First-principles data

triclinic lithium calcium borate (LiCaBO₃) in P1̄, No. 2 was studied in r2SCAN (remark: doubtful), where its mh* (harmonic average over directions) equals 3.586 m0. Within TPSS, tetragonal LiSr₂NSe in P4/mmm, No. 123 is found to have a ΔHf of -1.2 eV/atom. monoclinic cadmium diphosphate (Cd₂P₂O₇) in C2/m, No. 12 was studied in HSE06, where its mean atomic volume equals 13 A^3/atom. When Cd2P2O7 (P-1) is measured, the volume is 12.12 Å³/atom (292 K, diffraction). NbMo5W2 in P-4m2 was studied in HSE06, where its near-Fermi-level density of states (DOS, window half-width ≈ 0.4 eV) equals 0.402 states/eV per atom and its highest Gamma-point phonon wavenumber of the calculated cell equals 303.0 1/cm. Within HSE06, rhombohedral CsLaTe₂ in R3m, No. 160 (+2.4% axial strain along [112̄0] at fixed cross-section) is found to have a computed minimum direct band gap of 2.884 eV, an E(ε) − E(0) of 3.253 meV atom⁻¹ and a uniaxial stress σ (positive in tension) of 0.978 GPa. monoclinic hafnium trisulphide (HfS₃) in P2₁/m, No. 11 (uniaxial strain ε = +3% along [100]) was studied in optB88-vdW, where its E(ε) − E(0) equals 5.544 meV atom⁻¹ and its uniaxial stress σ (positive in tension) equals 2.759 GPa. Within TM, cubic K₂HfRuO₆ in Fm3̄m, No. 225 (remark: doubtful: the cells may be in different spin or electronic states, so their differences needn't come from the stated change) is found to have a near-Fermi-level density of states (DOS, window half-width ≈ 0.2 eV) of 0.447 states/eV per atom. Within PBEsol, tetragonal Cd₃InGa₈ in P4̄m2, No. 115 is found to have a mean atomic volume of 20 A^3/atom. Within DD-RSH-CAM, orthorhombic Li₂MgBr₃Cl in Amm2, No. 38 is found to have a computed band gap of 7.5 eV. Within HSE06, Sc3RuRh2Ga3 in P-62m is found to have a computed band gap of 0.0 eV. cubic Zr₆PtAg in Pm3̄, No. 200 was studied in r2SCAN, where its mass density equals 8.514 g/cm^3, its average nearest-neighbor distance ⟨dNN⟩ equals 2.778 Å, its cell length a equals 5.494 Å and its avg. NN distance at the Ag site (12 neighbors) equals 3.086 Å. cubic NaSrAlH₆ in F4̄3m, No. 216 was studied in PBEsol, where its lowest zone-centre optic mode frequency (negative when imaginary) equals 137.4 1/cm, its mean electronic dielectric constant ε∞ equals 4.135, its long-wavelength index of refraction (isotropic average) equals 2.034 and its birefringence (ne − no) equals 0.000.